1. Ti2SSe3 (space group #10): rVV10 E − E(Pmm2 ordering) -7.138 meV/atom
2. Co3Ni2Cu (space group #12): SevenNet-0 (machine-learned potential) Hill shear modulus 55.87 GPa, E_Hill 152.6 GPa, Hill-averaged Poisson ratio 0.366, longitudinal acoustic velocity (polycrystalline average) 5.444 km/s, vt (polycrystal) 2.504 km/s, elastic Debye temperature θD 376.5 K
3. MgHg2Zn3Te6 (space group #25), at 2 GPa: HSE mean atomic volume 30.5 A^3/atom
4. GaInO3 (space group P2/m): r²SCAN calculated smallest direct gap 1.163 eV; vs experiment: GaInO3 (β-Ga2O3 type, C2/m): band gap 3.3 eV (approximate)
5. cubic perovskite strontium ferrate(IV) (space group #221): DFT-LDA magnetization M 0.65 Bohr magnetons per atom; vs experiment: saturation moment per atom 0.7 μB (in a saturating field, 4 K, pulsed-field magnetization along [111])
6. monoclinic barium bismuthate (space group #12), -1.5% biaxial strain in the (001) plane: PET-OMAD-S (machine-learned potential) mean atomic volume 16.2 A^3/atom; vs experiment: unstrained BaBiO3 (C2/m): volume 16.35 Å³/atom (diffraction)
7. AgCu7 (space group #10): EAM (force field) mean atomic volume 12.8 A^3/atom
8. CuAu5In2 (space group #25): r2SCAN-L electronic DOS in a window of about ±0.2 eV centered on the Fermi energy 0.320 states/eV per atom
9. Fe2Co3Ge (space group #164): AM05+SOC electronic DOS in a window of about ±0.2 eV centered on the Fermi energy 0.892 states/eV per atom, highest spin moment of any atom 2.722 μB, magnitude of the largest atomic orbital magnetic moment 0.063 μB
10. Sn5GeC4 (space group #8): MACE-MPA-0 (machine-learned potential) B0 98 GPa
11. C3H3P7S3 (space group #2): HSE06+D3(BJ) ΔHf 0.17 eV/atom
12. BaPt4O8 (space group R-3m): SevenNet-l3i5 (machine-learned potential) lowest zone-centre optic mode frequency (negative when imaginary) 60.25 1/cm
13. Ba2Sr2SiGeS8 (space group #6): PET-OMAD-S+D3(BJ) (machine-learned potential) B0 39 GPa
14. TaSi4C5 (space group P3m1): PET-MAD-S 1.6 (machine-learned potential) (remark: doubtful: the cell is unstable against strain in DFT) C44 106.9 GPa, Hill-averaged Poisson ratio 0.220, longitudinal acoustic velocity (polycrystalline average) 8.672 km/s, vt (polycrystal) 5.195 km/s, elastic Debye temperature θD 767.3 K
15. hexagonal ZrO (space group P-62m), at 10 GPa: mBEEF electronic DOS in a window of about ±0.2 eV centered on the Fermi energy 0.026 states/eV per atom
16. MnFeCo4Ga2 (space group #123): DFT-LDA orbital contribution to the magnetic moment of the most magnetic element 0.020 μB, Hill-averaged Poisson ratio 0.323, longitudinal acoustic velocity (polycrystalline average) 6.293 km/s, vt (polycrystal) 3.219 km/s, elastic Debye temperature θD 485.5 K